Calculated properties

Formula & Symmetry & Case & Theory & Remark & Result & measured \\
\hline
monoclinic nickel tungstate & - & - & optB86b-vdW & - & calculated band gap 1.0 eV & band gap = 3.0 eV (monoclinic wolframite, powder, 300 K, optical absorption) \\
B1 lithium chloride & - & - & LAK & - & cell length a 5.139 Å & a = 5.13 Å (rock-salt (B1), 298 K) \\
trirutile-type nickel tantalate & - & - & GGA-PBE & in its own antiferromagnetic order & magnetic moment per atom 0.0 μ_B/atom & - \\
alpha-potassium lutetium tungstate & - & - & r²SCAN & - & mean atomic volume 13 Å³ per atom & volume = 12.78 Å³/atom (293 K, diffraction) \\
kyawthuite (bismuth antimonate) & - & - & PBE0 & the highest polar mode's & transverse optical phonon frequency at the Γ point 721 cm-1 & - \\
Cd$_4$P$_2$I$_3$ & Pbca & geometry optimized at the r²SCAN+rVV10 level & PBE0 & - & calculated band gap 3.0 eV & - \\
SmCrO3 & Pnma & - & revTPSS & 4f moments left out & site-resolved spin magnetic moment of Cr 2.25 μ_B & - \\
EuAuSb & P6$_3$/mmc & - & HSEsol & - & site-resolved spin magnetic moment of Eu 6.96 μ_B & - \\